Computed values

According to HSE06+D3, CsNa2Sb (space group Fm-3m) has a calculated Eg^dir of 1.72 eV, a calculated Eg^SOC of 1.04 eV, a ρ of 4.22 g/cm^3 and an energy relative to competing phases of 27 meV atom⁻¹.

At the DFT-HSE06 level, BaCa2N2 (space group P-3m1) shows a calculated Eg^dir of 2.07 eV.

At the DFT-HSE06 level, SrHfTeO6 (space group P312) shows a calculated Eg^dir of 4.75 eV and a calculated Eg^SOC of 4.61 eV.

According to DFT-HSE06, Tl2S (space group P63/mmc) has a calculated Eg^dir of 1.12 eV. Measurements on Tl2S (R-3) find a band gap of 1.2 eV.

According to DFT-HSE06, Ba5Ru2O9Cl2 (space group P6_3/mmc) has a calculated Eg^dir of 2.82 eV.

At the DFT-HSE06 level, KBa3Sn2TaO10 (space group P4/mmm) shows a calculated Eg^dir of 2.62 eV.

According to DFT-HSE06, HgSiSe3 (space group Pnma) has a calculated Eg^dir of 2.10 eV and a calculated Eg^SOC of 2.10 eV.

At the DFT-r2SCAN level, RuGa2 (space group Fddd) shows a calculated Eg^dir of 1.13 eV.

According to DFT-HSE06, InAl(BO3)2 (space group R-3) has a calculated Eg^dir of 6.06 eV.

According to r2SCAN+rVV10, LaLuSe3 (space group Cmcm) has a calculated Eg^dir of 1.27 eV.

According to DFT-HSE06, CaNdAlO4 (space group Cmcm) (remark: 4f levels left out) has a calculated Eg^dir of 4.69 eV.

At the DFT-HSE06 level, Zn2(NH2)F3 (space group Pmmn) shows a calculated Eg^dir of 5.12 eV, a ρ of 3.61 g/cm^3 and an energy relative to competing phases of 5 meV atom⁻¹.

At the DFT-HSE06 level, NaLa2SbO6 (space group P21/c) shows a calculated Eg^dir of 5.98 eV.

According to DFT-HSE06, magnesium tantalate (space group P4_2/mnm) has a calculated Eg^dir of 4.50 eV, a calculated Eg^SOC of 4.46 eV, a ρ of 7.82 g/cm^3 and an energy relative to competing phases of -37 meV atom⁻¹. Measurements on it find a band gap of 4.28 eV (absorption edge in optical transmission).

According to HSE06+D3, ordered AlAs0.5P0.5 (space group I-42d) has a calculated Eg^dir of 2.09 eV, a calculated Eg^SOC of 2.03 eV, a ρ of 3.17 g/cm^3 and an energy relative to competing phases of 3 meV atom⁻¹.

At the DFT-HSE06 level, Al3SbAs2 (space group Imm2) shows a calculated Eg^dir of 1.64 eV and a calculated Eg^SOC of 1.53 eV.